[RPBE] tetragonal ZrSnTe (No. 129), neutral tin-on-zirconium antisite defect, 24-atom cell: DOS within ~0.4 eV of EF = 0.269 states/eV per atom
[PBE] monoclinic Ni2AuAg (No. 12), (010) slab, 5.5 Å film: magnetic moment per atom = 0.30 μ_B/atom
[r²SCAN] rhombohedral yttrium monoaluminate (No. 155), aluminum-site magnesium, 1 in 8: calculated largest gap near EF = 4.773 eV, calculated energy gap between occupied and unoccupied states = 0.000 eV
[PBE] orthorhombic TaAlB4 (No. 47), aluminum-site silicon, 1 in 4: substitution energy = 2.12 eV
[PBEsol] In2Ga3As5 (I-4m2): cell volume per atom = 24.8 A^3/atom
[MACE-MPA-0 (machine-learned potential)] monoclinic yttrium orthotantalate (No. 14): E_form = -3.37 eV/atom; vs experiment: YTaO4 (M' monoclinic, P2/c): formation enthalpy -2067 kJ/mol, or -3.571 eV/atom (powder, 298 K, oxide melt solution calorimetry with literature oxide enthalpies)
[SevenNet-0 (machine-learned potential)] monoclinic ordered Hf0.5Ti0.5Si2 (No. 13), (001) slab, 6.1 Å film: γ_surf = 1.40 J/m²
[PBE] tetragonal ordered CdS0.5Se0.5 (No. 123), sulfur-site arsenic, 12.5% As (remark: doubtful): DOS within ~0.4 eV of EF = 0.226 states/eV per atom